orthorhombic Mg3 Sr4 [Cmmm, #65], In-for-Mg substitution (In_{Mg}), 1 out of 12
functional: TM
remark: doubtful: it includes the strain energy of another functional's geometry
substitution energy: -0.67 eV

orthorhombic Pd2 Si2 Zr1 (010) surface [Cmc2₁, #36], slab thickness = 22.4 Å
functional: r²SCAN
density of states within about 0.2 eV of the Fermi level: 0.425 states/eV per atom

orthorhombic As4 Ga1 In3 [Amm2, #38]
functional: r2SCAN+D3(BJ)-ATM
calculated widest gap near the Fermi level: 0.229 eV
calculated gap between filled and empty levels: 0.229 eV
experiment: As4 Ga1 In3 (alloy, F-43m): band gap 0.57 eV (13 K, photoluminescence)

orthorhombic Cd1 Pb2 Se2 Te1 (010) surface [Immm, #71], slab thickness = 12.1 Å
functional: GGA-PBEsol
electron affinity: 4.18 eV

BaNb2O6 [Pbam], Re substituting for Nb, 1 in 8
functional: r²SCAN
lattice constant a: 6.106 Å
lattice constant b: 10.46 Å
lattice constant c: 3.898 Å
mean distance from the doped site to its 6 nearest neighbours: 1.967 Å
change in volume per atom: -0.459 %

hexagonal Cd2 Th1 (101̄1) surface [P6/mmm, #191], slab thickness = 10.6 Å
functional: mBEEF
remark: doubtful: it includes the strain energy of another functional's geometry
surface energy: 0.88 J/m2

rhombohedral Ga1 Nb3 Ru4 [R3̄m, #166]
functional: BLYP
density of states within about 0.4 eV of the Fermi level: 1.041 states/eV per atom

trigonal Al1 Mg3 Pt2 Y3 [P31m, #157], neutral Mg on the Al site (Mg_{Al}), 54 atoms per supercell, pure elements as reference
functional: GGA-PBEsol
defect formation energy: 0.76 eV